Computed values

Formula & Symmetry & Case & lab value & Theory & Remark & Result \\
\hline
Pd₅Lu₂B₄ & Fmmm & - & - & HSEsol+SOC & - & N(E) within ~0.4 eV of EF 0.373 states/eV per atom \\
Al₂MgSe₄ & Aem2 & - & - & r2SCAN0 & - & calculated band-gap energy 4.20 eV \\
CdS & R3m & - & CdS (F-43m): volume = 24.81 Å³/atom (diffraction) & BEEF-vdW & - & average volume per atom 26.6 Å³/atom \\
FePd5 & Cmmm & - & - & PET-OMat-S (machine-learned potential) & - & lowest optical-branch frequency at the BZ center (negative for an imaginary mode) 117.4 cm-1 \\
SnMg₆O₈ & Fm-3m & +1.5% biaxial strain in the (001) plane, other dimensions held & - & HSE06 & doubtful & mh* (harmonic average over directions) 1.561 m₀ \\
CoCa₂PO₆ & Fm-3m & - & - & PBEsol & - & lowest optical-branch frequency at the BZ center (negative for an imaginary mode) -176.4 cm-1 \\
La4As2SbBi & P2/m & +1.2% uniaxial strain along [100] & - & r2SCAN & - & largest As–ligand distance in the first coordination shell 3.158 Å; avg. transverse strain εT -0.334 % \\
VAuS₂ & R-3m & at 20 GPa & - & v2-sregTM & - & N(E) within ~0.2 eV of EF 0.372 states/eV per atom; Fermi-surface average of vF 4.091 10⁵ m/s \\